Simulation summary

Compound & Space group & Case & Functional & Remark & Result & measured \\
\hline
antifluorite dirhodium phosphide & - & - & PBEsol & - & density of states within about 0.4 eV of the Fermi level 0.331 states/eV per atom & - \\
TaWSSe$_{3}$ & P3m1, trigonal & - & PBE+D3(BJ) & - & density of states within about 0.4 eV of the Fermi level 0.357 states/eV per atom & - \\
CuMnSb & I$\bar{4}$m2, tetragonal & substitutional Ge on the Sb site (Ge$_{Sb}$), 1/8 substitution & r²SCAN & - & density of states within about 0.4 eV of the Fermi level 0.214 states/eV per atom; net spin moment of the cell 0.026 μB; largest spin moment on one atom 4.107 μB & - \\
LuAu$_{2}$In & Fm$\bar{3}$m, cubic & substitutional Mg on the In site (Mg$_{In}$), 1/8 substitution & PBEsol & - & density of states within about 0.4 eV of the Fermi level 0.387 states/eV per atom & - \\
FePtNi & Cm & - & r²SCAN & - & density of states within about 0.4 eV of the Fermi level 0.757 states/eV per atom; spin polarisation near the Fermi level -61.17 %; largest spin moment on one atom 3.236 μB & - \\
Hf$_{3}$TaNb$_{2}$N$_{6}$ & P3m1, trigonal & - & vdW-DF-C09 & - & density of states within about 0.4 eV of the Fermi level 0.304 states/eV per atom & - \\
h-TiAl$_{2}$ & - & substitutional Ta on the Ti site (Ta$_{Ti}$), 1/12 substitution & r2SCAN+SOC & - & density of states within about 0.4 eV of the Fermi level 0.420 states/eV per atom & - \\
FeCu & P4/mmm, tetragonal & - & LDA & - & density of states within about 0.4 eV of the Fermi level 0.879 states/eV per atom; spin polarisation near the Fermi level -42.88 %; largest spin moment on one atom 2.243 μB & Fe0.5Cu0.5 (alloy, Fm-3m): ordered moment = 2.35 μB (for Fe, low-temperature saturation magnetization) \\
TiP-type hafnium phosphide & - & substitutional S on the P site (S$_{P}$) (site 2 of 2), 1/16 substitution & r²SCAN & - & density of states within about 0.4 eV of the Fermi level 0.288 states/eV per atom & - \\
MgYAg & P31m, trigonal & neutral Y vacancy defect (Vac$_{Y}$), supercell of 27 atoms & r²SCAN & - & density of states within about 0.4 eV of the Fermi level 0.783 states/eV per atom & - \\
ordered PtAl$_{1.5}$Ga$_{0.5}$ & Pn$\bar{3}$m, cubic & - & r²SCAN & doubtful & density of states within about 0.4 eV of the Fermi level 0.319 states/eV per atom & - \\
IrPt2Pd2Ni3Si4 & Pm & - & optB86b-vdW & - & density of states within about 0.4 eV of the Fermi level 0.296 states/eV per atom & - \\
TaC & P63mc & neutral C vacancy (site 2 of 2), 32-atom cell & PBEsol & - & density of states within about 0.4 eV of the Fermi level 0.424 states/eV per atom & - \\
TiTaSi$_{4}$ & F222, orthorhombic & substitutional Ga on the Si site (Ga$_{Si}$) (14-fold site), 1/24 substitution & r2SCAN+rVV10 & - & density of states within about 0.4 eV of the Fermi level 0.250 states/eV per atom & - \\
NiCuAl & P3m1 & neutral Al-on-Ni antisite, 27-atom cell & r²SCAN & doubtful: the average over energy may be far from the value at the Fermi level itself, and can even change the other way & density of states within about 0.4 eV of the Fermi level 0.504 states/eV per atom & - \\
W$_{3}$MoGeSi$_{7}$ & Pm, monoclinic & substitutional Al on the Si site (Al$_{Si}$) (site 6 of 7), with 7.14% aluminum & LDA & - & density of states within about 0.4 eV of the Fermi level 0.214 states/eV per atom & - \\
Si3Ge2Sn & P3m1 & - & PBE & - & density of states within about 0.4 eV of the Fermi level 0.097 states/eV per atom & - \\
body-centered cubic sodium & - & - & PBE & - & density of states within about 0.4 eV of the Fermi level 0.468 states/eV per atom & - \\
nonacobalt octasulfide (Co$_{9}$S$_{8}$) & I4/mmm, tetragonal & substitutional P on the S site (P$_{S}$) (5-fold site), 1/16 substitution & r²SCAN & - & density of states within about 0.4 eV of the Fermi level 0.419 states/eV per atom & - \\
KLaFeTaO$_{6}$ & P4mm, tetragonal & substitutional N on the O site (N$_{O}$) (site 1 of 4), with 16.7% nitrogen & PBEsol & not the ground state & density of states within about 0.4 eV of the Fermi level 0.256 states/eV per atom; spin polarisation near the Fermi level -38.20 %; net spin moment of the cell 3.369 μB; largest spin moment on one atom 2.492 μB & - \\
palladium (Pd) & Cmcm, orthorhombic & - & PBEsol & doubtful & density of states within about 0.4 eV of the Fermi level 1.720 states/eV per atom & - \\
AlBSb$_{2}$ & R3m, rhombohedral & neutral Al vacancy defect (Vac$_{Al}$), supercell of 28 atoms & PBEsol & - & density of states within about 0.4 eV of the Fermi level 0.196 states/eV per atom & - \\
CSi3 & P2/m & - & GFN1-xTB (tight binding) & - & density of states within about 0.4 eV of the Fermi level 0.138 states/eV per atom & - \\
orthorhombic nickel monosilicide & Pnma, orthorhombic & - & r2SCAN+rVV10 & - & density of states within about 0.4 eV of the Fermi level 0.256 states/eV per atom & - \\